Calculated properties

Formula	Space group	System	experiment	Functional	Remark	Result
HgZnBiBr	P3m1	-	-	PBEsol	-	near-Fermi-level density of states (DOS, window half-width ≈ 0.2 eV) 0.198 states/eV per atom
B2 cesium chloride	-	neutral Cs vacancy, 32-atom cell	-	PBE+D3(BJ)	doubtful: the moment doesn't fit the electron count, so bands are partly filled on this k-mesh	cell spin magnetic moment 0.791 μB; maximum local spin moment 0.056 μB
ordered W0.75Mo0.25Te2	Pm, #6	-	-	r2SCAN	doubtful: it includes the strain energy of another functional's geometry	formation enthalpy -0.2 eV atom⁻¹
cuprostibite (dicopper antimonide)	-	neutral N at an interstitial site, 24-atom cell, Sb-rich	-	PBE+D3(BJ)	doubtful: it includes the strain energy of another functional's geometry	E_form 2.5 eV
Al3Pd5	Pbam, #55	-	-	PBEsol	-	near-Fermi-level density of states (DOS, window half-width ≈ 0.4 eV) 0.323 states/eV per atom
(11-20)-oriented GaBP2 surface	P3m1, #156	5.2 Å film	-	SCAN	-	EA 5.3 eV
WS3 (tungsten trisulfide)	Imma, #74	neutral S vacancy (3-fold site), 32-atom cell, S-rich	-	PBE	doubtful: it includes the strain energy of another functional's geometry	E_form 1.6 eV
InBPSb	P3m1, #156	-	-	PET-MAD-S 1.6+D3(BJ) (machine-learned potential)	-	mean atomic volume 21 Å³/atom
TiIrO4	Pmmm	N substituting for O (next to 1 Ir and 2 Ti), 1 in 16	-	PBE	-	cell length a 3.090 Å; lattice parameter b 6.466 Å; unit-cell parameter c 6.546 Å; mean dopant-site bond length (CN = 3) 1.996 Å; change in average atomic volume 0.342 %
ZnHgSeTe	R3m, #160	P dopant on a Te site, 1 in 7	-	LAK	doubtful: it includes the strain energy of another functional's geometry	energy of substitution 0.6 eV
GaInScYN4	P2/m, #10	-	-	SevenNet-l3i5 (machine-learned potential)	-	bulk elastic modulus 189 GPa
Hg2AsI	R3m	(11-20) surface, 8.9 Å film	-	r2SCAN	-	ionization potential 5.3 eV
PtS2 (platinum disulfide)	P-3m1, #164	-	volume = 18.26 Å³/atom (diffraction)	optB88-vdW	doubtful: it relaxed to a cell whose proportions differ from the given one's by over 8%	mean atomic volume 19 Å³/atom
Pb4SnSeTe4	R3m	(11-20) surface, 9.1 Å film	-	LDA	-	ionization potential 4.9 eV
Fe2Ni	P-3m1	(10-10) surface, 7.0 Å film	-	PBEsol	-	total magnetic moment per atom 1.9 μB/atom
(110)-oriented chalcopyrite silver aluminum selenide surface	-	4.3 Å film	-	PBE	-	ionization potential 6.1 eV
NbTa2HfC4	I4/mmm, #139	neutral Nb-on-Ta antisite, 32-atom cell	-	PBE	-	near-Fermi-level density of states (DOS, window half-width ≈ 0.4 eV) 0.286 states/eV per atom
SnSiGeN4	Pm, #6	-	-	r2SCAN	-	formation enthalpy -0.3 eV atom⁻¹
BP (boron phosphide)	P6_3/mmc, #194	2D sheet, 2 layers	-	rev-vdW-DF2	-	average nearest-neighbour interatomic distance 1.854 Å; geometric thickness (center to center of the outermost atoms) 3.603 Å; mean interlayer d-spacing 3.600 Å
CdCl2-type nickel chloride	-	2D sheet, 4 layers	-	rev-vdW-DF2	-	EA 5.8 eV
In3NAsSb	Cm, #8	-	-	r2SCAN	-	mean atomic volume 25 Å³/atom
(11-20)-oriented ordered Ta0.5Nb0.5C surface	P-6m2, #187	7.6 Å film	-	RPBE	-	near-Fermi-level density of states (DOS, window half-width ≈ 0.2 eV) 0.373 states/eV per atom
ordered Si0.5Ge0.5	P1, #1	Al dopant on a Si site (site 5 of 5), 1 in 15	-	PET-OMat-S (machine-learned potential)	-	energy of substitution 0.3 eV
Ga3InTeSe3	P3m1, #156	Br dopant on a Te site, under -0.75% of biaxial strain in the (0001) plane (on the ordered crystal's own axes), 1 in 4	-	SevenNet-l3i5+D3(BJ) (machine-learned potential)	-	energy of substitution -0.6 eV
rhombohedral molybdenum disulfide	-	2D sheet, 1 layer	MoS2 (P63/mmc): electron affinity = 4 eV	LDA	-	EA 4.5 eV
InBP2	R3m, #160	neutral B-on-P antisite (3-fold site), 28-atom cell, from the pure elements	-	PET-OMAD-S (machine-learned potential)	-	E_form 2.1 eV
RbAlO2	Pna21	(010) surface, 11.9 Å film	-	r2SCAN	-	EA 1.4 eV
CdPbF4	R-3m, #166	-	-	PBE	-	elastic constant C13 66.89 GPa; elastic constant C33 115.8 GPa; elastic constant C44 31.86 GPa; Poisson's ratio (Hill) 0.385
Rh2CuSe4	I4_1/amd, #141	neutral Cu vacancy, 28-atom cell	-	r2SCAN	-	avg. 1NN radial relaxation around the defect (+ outward, − inward) -0.019 Å; largest atomic shift in the host crystal 0.040 Å
RbLuO2	R-3m	Hf substituting for Lu, 14.3% Hf	-	mBJ	-	calculated width of the largest electronic gap close to EF 4.931 eV; calculated energy of the lowest unoccupied state relative to the highest occupied state 0.000 eV
(001)-oriented Ta3Ge5Si surface	C2, #5	20.1 Å film	-	PBEsol	-	near-Fermi-level density of states (DOS, window half-width ≈ 0.2 eV) 0.562 states/eV per atom
SnGe	F-43m	(110) surface, 6.6 Å film, hydrogen-capped	-	RPBE	-	EA 3.5 eV